Calculations on a Hg-for-Zn substitution (site 2 of 2) in ordered Cd0.4Zn0.6S (No. 5) (1 of 9 replaced) with DFT-HSE06 yield a theoretical largest Eg near the Fermi energy of 2.488 eV and a theoretical occupied-unoccupied gap of 2.488 eV. With r2SCAN+SOC, we obtain for a Ge-for-Ga substitution in V2GaC MAX phase (1 of 8 replaced) an energy of substitution of 0.1 eV. With rev-vdW-DF2, we obtain for Sn2TiSe6 (P-31m) a DOS within ~0.4 eV of EF of 0.576 states/eV per atom. Calculations on Co4 Mg1 Sn6 (No. 121) with DFT-PBEsol yield a DOS within ~0.4 eV of EF of 0.448 states/eV per atom. Calculations on a neutral Y vacancy in Hf1 P3 Y2 (No. 164) (supercell size: 24 atoms) with DFT-r2SCAN yield an average outward displacement of the defect's nearest neighbors of 0.002 Å and a maximum host-atom displacement of 0.069 Å. With DFT-PBEsol, we obtain for a neutral In vacancy in Ag1 Ga9 In2 (No. 123) (supercell size: 24 atoms) a DOS within ~0.4 eV of EF of 0.405 states/eV per atom. Calculations on WS3 (Pm-3m) with DFT-r2SCAN yield a Voigt–Reuss–Hill shear modulus of 45.07 GPa, an E_Hill of 117.9 GPa, a C11 of 229.5 GPa, a C12 of 38.69 GPa, a C44 of 25.83 GPa and a Poisson's ratio from the Hill-averaged bulk and shear moduli of 0.308. With DFT (LDA), we obtain for a neutral Pt-on-In antisite in Pt6CuIn (P4/mmm) (32-atom cell) (remark: doubtful: the average over energy may be far from the value at the Fermi level itself, and can even change the other way) a DOS within ~0.4 eV of EF of 0.902 states/eV per atom. In the lab, Al2SiO5 (phase not stated) shows a formation enthalpy of -2590.3 kJ/mol (298 K). With BEEF-vdW, we obtain for Al2SiO5 (Cmcm) (remark: doubtful: it includes the strain energy of another functional's geometry) a formation energy of -2.9 eV per atom. With PET-OMat-S (machine-learned potential), we obtain for an Al-for-Ga substitution in Au3 Ga1 Sr2 (No. 25) (1 of 4 replaced) an energy of substitution of 0.1 eV. Calculations on the (100) surface of FeCoSn4 (I422) (12.6 Å film) with DFT-PBEsol yield a net spin moment of 0.3 Bohr magnetons per atom. Calculations on the (100) surface plane of ordered In0.8Ga0.2As0.4Sb0.6 (No. 44) (8.9 Å thick film) with DFT (LDA) yield a theoretical band gap Eg of 0.6 eV. With DFT-PBEsol, we obtain for the (010) surface plane of ordered W0.5Mo0.5 (No. 38) (6.7 Å thick film) a theoretical band gap Eg of 0.0 eV. With DFT-HSE06, we obtain for In3Al2P5 (C2) a V/N of 23 A^3/atom. Calculations on an In-for-Ta substitution (3-fold site) in Ta3AlC2 MAX phase (1 of 24 replaced) with DFT-HSE06 (remark: doubtful: it includes the strain energy of another functional's geometry) yield an energy of substitution of 4.4 eV. As measured, InSe (layered, R3m) has an electron affinity of 4.45 eV (few layers). With optB88-vdW, we obtain for a sheet of ε-InSe (P-6m2) (2 layers) a conduction band minimum below the vacuum level of 4.9 eV. With HISS, we obtain for kesterite Cu2ZnSnS4 a theoretical largest Eg near the Fermi energy of 2.098 eV and a theoretical occupied-unoccupied gap of 2.098 eV. With DFT-r2SCAN, we obtain for a neutral Al-on-Ga antisite in Al5 Ga1 (No. 164) (supercell size: 24 atoms) an average outward displacement of the defect's nearest neighbors of -0.004 Å and a maximum host-atom displacement of 0.009 Å. Calculations on Ag1 Cu4 Ti3 (No. 25) with DFT-HSE06 yield a DOS within ~0.4 eV of EF of 0.538 states/eV per atom. Calculations on TiAl2Cu2 (R-3m) with WC yield a DOS within ~0.4 eV of EF of 0.670 states/eV per atom. Calculations on a neutral Pt-on-Al antisite (site 2 of 2) in Al3 Nb1 Pt12 (No. 123) (supercell size: 32 atoms) with DFT-HSE06 yield a DOS within ~0.4 eV of EF of 0.455 states/eV per atom. With DFT-PBEsol, we obtain for Au1 Bi6 Pd1 (No. 148) a C33 of 77.62 GPa, a C44 of 15.98 GPa, a Poisson's ratio from the Hill-averaged bulk and shear moduli of 0.412, an aggregate compressional wave velocity VP of 2.695 km/s, an isotropic aggregate VS of 1.040 km/s and a Debye temperature (elastic) of 116.4 K. With DFT-r2SCAN, we obtain for a Pd-for-Cu substitution in Cu4 Hf1 Mg1 (No. 216) (1 of 16 replaced) a DOS within ~0.4 eV of EF of 0.438 states/eV per atom. With BEEF-vdW, we obtain for ordered Sn0.5Si0.25Ge0.25SSe (No. 1) (remark: doubtful: it includes the strain energy of another functional's geometry) an alloy formation enthalpy from the Cm parent compounds SnGeS2Se2 and SnSiS2Se2 of -0.315 meV per atom.